According to phonons alone in r²SCAN, at 300 K, CaLa2Si2Te2 in P-3m1 has a mean free path of electrons at 300 K in r2SCAN of 5.9 nm.

According to r²SCAN+D4, harmonic, ZrCl3 in R-3c has a lowest optical phonon at Γ (negative if imaginary) by r2SCAN of -287 cm⁻¹, a highest phonon at Γ without the LO shift by r2SCAN of 324 cm⁻¹, a lowest phonon among the waves that double the cell (negative if imaginary) by r2SCAN of -285 cm⁻¹, a most imaginary phonon (negative, or 0 if there is none) by r2SCAN of -287 cm⁻¹ and a top of the phonon spectrum by r2SCAN of 352 cm⁻¹.

At the HSE level, TlSbO3 in R-3 shows a volume of 20.5 Å³ per atom. Experimentally, TlSbO3 (P6322) has a volume of 17.40 Å³/atom (diffraction).

According to phonons alone in r²SCAN, at 300 K, TcRuAl2 in P4/nmm has a mean free path of electrons at 300 K in r2SCAN of 10.2 nm.

According to r²SCAN, TiReMn in P-3m1 has a volume of 13.6 Å³ per atom.

According to r²SCAN+rVV10, YbBr2 in Pbcn has a formation energy of -2.17 eV per atom.

According to HSE, HgF·H2O in Cmmm has a calculated band gap of 3.52 eV.

According to HSE, CsCl-type SrO has a calculated least direct gap of 4.39 eV, a density of 5.78 g/cm³ and an energy above competing phases of 409 meV/atom. As measured, SrO (phase not stated) has a smallest direct gap of 5.79 eV (2 K, at X). As measured, SrO (rock-salt, Fm-3m) has a density of 5.1 g/cm³.

According to r²SCAN+rVV10, AcI3 in Cmcm has a magnetic moment of 0.00 μB per atom.

At the r²SCAN level, Na3Ga3S4 in C2/m shows a density of 3.15 g/cm³, an energy above competing phases of 102 meV/atom and a cohesive energy of 3.32 eV/atom.

At the r²SCAN+rVV10 level, Cs2S2O3·H2O in C2/m (remark: without LO-TO splitting) shows a highest zone-center phonon of 3482 cm⁻¹.

At the r²SCAN level, LiAs2PO7 in P21 shows a magnetic moment of 0.00 μB per atom.

At the r²SCAN+rVV10 level, TlAu3Se2 in P-3m1 (remark: without LO-TO splitting) shows a highest zone-center phonon of 246 cm⁻¹.

According to HSE, TlBaScBr6 in P321 has a calculated band gap of 4.10 eV.

At the r²SCAN+rVV10, from the Fermi surface level, Nb3HTe2 in Imm2 shows a mean plasma frequency of 3.26 eV.

According to r²SCAN+rVV10, TlClO3 in R3m (spin-unpolarized) has a bulk modulus of 30 GPa.

According to r²SCAN+rVV10, AgCNO in Cmcm has a magnetic moment of 0.00 μB per atom.

According to r²SCAN+rVV10 with independent particles and HSE06's gap, at 589 nm, CsSn2Br5 in I4/mcm has a birefringence at 589 nm, if that lies below the direct gap of 0.134 and a refractive index at 589 nm, if that lies below the direct gap of 2.30.

At the r²SCAN level, Be2AlCN in R3m shows a magnetic moment of 0.00 μB per atom.

According to r²SCAN, Er2PdGe6 in Amm2 has a density of 8.29 g/cm³ and a states at Fermi level of 0.22 per eV per atom.

At the r²SCAN, for one domain at 0 K level, Li2MgTiO4 in I-4 shows a size of the longitudinal piezoelectric coefficient d along c of 0.0 pC/N.

According to the learned potential PET-MAD, at its own relaxed structure and not DFT's, LiBS4 in I-4c2 has a volume in a learned potential, at its own relaxed structure of 19.05 Å³ per atom, a formation energy in a learned potential, at its own relaxed structures of -0.478 eV per atom and an energy above rivals in a learned potential, at its own relaxed structures of 147 meV per atom.

According to r²SCAN, Li2CaTi2N4 in I41/acd (gap: own, wavelength: 589, thickness: 500) has a calculated Kane energy of the transition across the least direct gap of 0.09 eV.

At the r²SCAN level, NaBaH3 in R-3c shows a density of 3.43 g/cm³, an energy above competing phases of 24 meV/atom and a cohesive energy of 2.50 eV/atom.

At the r²SCAN+rVV10 level, zinc-blende MgSe in F-43m shows a formation energy of -1.45 eV per atom. In experiments on MgSe (phase not stated), the formation enthalpy is -272.9 kJ/mol.

According to a calculation of effective masses (r²SCAN on HSE06's structure, without spin-orbit coupling), Rb4CdSbCl3 in Pmn21 has a mean hole mass of 0.29 mₑ, a density-of-states mass of the electrons of 0.31 mₑ, an electron mass in the lightest direction of 0.16 mₑ, an electron mass in the heaviest direction of 0.73 mₑ, an electrons' distance to the next band at their edge of 0.53 eV and a density-of-states mass of the holes of 0.69 mₑ.

According to HSE, Ba2HfS4 in I4/mmm has a calculated band gap of 1.66 eV.

At the r²SCAN+rVV10 level, LiPtSb in F-43m shows a volume of 19.0 Å³ per atom.

According to r²SCAN+rVV10, fluorite-type NbH2 in Fm-3m has a calculated band gap of 0.00 eV.

At the r²SCAN+rVV10 level, KAuTe in Pmma shows a lowest optical vibration at Γ of 21 cm⁻¹ and a highest vibration at Γ, with the longitudinal shift of 200 cm⁻¹.

At the r²SCAN+rVV10 level, LaThN2Br in I4mm shows a formation energy of -2.01 eV per atom.

At the r²SCAN level, Pb2O3 in R3c shows a density of 10.01 g/cm³ and a cohesive energy of 3.89 eV/atom. As measured, Pb2O3 (P21/c) has a density of 10.05 g/cm³ (298 K).